With HSE06+D3, we obtain for lutetium indium chloride (LuInCl6) [C2/m, #12] a calculated band gap of 5.27 eV.

Calculations on sodium thorium antimonide (Na2ThSb2) [P-3m1, #164] with SOGGA11 yield a mean electron effective mass of 0.43 electron masses.

With HSE06+BSE, we obtain for CsK2AsO4 [I-42m, #121] ([110] axis strained by +1%, remaining dimensions unchanged) a binding energy of the lowest direct exciton of 1.197 eV and a refractive index at 589 nm with excitons of 1.724.

With rev-vdW-DF2, we obtain for ordered GaSe0.25S0.75 [Pm, #6] a volume of 22.7 Å³ per atom.

Calculations on Pd2AuIn4 [C2/m] with PBEsol yield a calculated band gap of 0.00 eV.

With LDA, we obtain for Al3Ni4 [I4/mmm] (remark: doubtful: it includes the strain energy of another functional's geometry) a formation energy of -0.45 eV per atom.

Calculations on the Ca-Al compound CaAl2 [R-3m, #166] with PET-MAD-S 1.6 (machine-learned potential) (remark: doubtful: it relaxed to a cell whose proportions differ from the given one's by over 8%) yield a volume of 23.7 Å³ per atom. Experimentally, CaAl2 (Fd-3m) has a volume of 21.49 Å³/atom (diffraction).

Calculations on lanthanum copper oxide (LaCu3O4) [Pm-3n, #223] with r2SCAN yield a lattice constant a of 5.742 Å, a density of 6.905 g/cm³ and a mean distance to the nearest neighbour of 2.087 Å.

Calculations on indium titanium oxide (In2Ti2O7) [C2/m, #12] with BLYP yield a calculated band gap of 3.30 eV.

Calculations on hafnium vanadium tin sulfide (HfVSn2S8) [P3m1, #156] (+1% biaxial strain in (0001), no Poisson relaxation) with MVS yield a net magnetic moment of 0.08 μB per atom.

Calculations on uranium iridium carbide (U2IrC2) [I4/mmm, #139] with PBEsol yield a lowest optical phonon at the zone centre (negative if imaginary) of 98.09 cm⁻¹.

Calculations on ordered Hf1.5Ti0.5CS [P-3m1, #164] (P-3m1-ordered, unlike-pair fraction 5%) with PBEsol yield a density of states within about 0.4 eV of the Fermi level of 0.220 states/eV per atom and an energy relative to the P3m1 order of 0.377 meV/atom.

Calculations on the La-Zn-Ag compound La4ZnAg5 [Amm2, #38] with HISS yield a volume of 26.7 Å³ per atom.

With r2SCAN, we obtain for the Pt-Ag compound Pt3Ag5 [Cmmm, #65] a density of states within about 0.2 eV of the Fermi level of 0.424 states/eV per atom.

With r2SCAN, we obtain for the Ta-Cr-Mo compound Ta3Cr2Mo4 [P-3m1, #164] ([1-100] axis strained by +2.25%, remaining dimensions unchanged) a mean distance to the nearest neighbour of 2.666 Å, a shortest distance from Ta to its first shell of neighbours of 2.689 Å and a longest distance from Ta to its first shell of neighbours of 2.791 Å.

With N12-SX, we obtain for thallium silver hydride (Tl3AgH4) [Imm2, #44] (at the lattice parameters of Cs3AgH4) a calculated smallest direct gap of 2.059 eV and a hole mass (harmonic mean over directions) of 0.542 m_e.

Calculations on Ta2SiC [P63/mmc, #194] with LDA yield a volume of 13.4 Å³ per atom.

Calculations on CaCrF6 [R-3] with HSE06 (remark: doubtful: it relaxed to a cell whose proportions differ from the given one's by over 8%) yield a volume of 16.4 Å³ per atom. As measured, it has a volume of 14.54 Å³/atom (diffraction).

Calculations on the Fe-Ni-Ga compound Fe4NiGa5 [P4/mmm, #123] with r2SCAN yield a net magnetic moment of 0.82 μB per atom.

Calculations on the Rh-Pt compound Rh3Pt2 [R-3m, #166] with PBEsol yield a volume of 14.1 Å³ per atom.

Calculations on C12H18Cd2Cl4N6Te2 [P-1, #2] with PBEsol+D3 yield a hole mass (harmonic mean over directions) of 1.569 m_e.

Calculations on K3Na2AuO2Te [P-4m2] (-2% biaxial strain in the (001) plane) with LDA yield a mean electron effective mass of 1.06 electron masses.

With WC, we obtain for tetragonal CsO2 [I4/mmm] (+2.4% biaxial strain in the (001) plane) a mean Fermi velocity of 0.925 10⁵ m/s.

Calculations on PbSi3C2Ge2 [P-4m2, #115] with PET-MAD-S 1.6 (machine-learned potential) yield a volume of 16.6 Å³ per atom.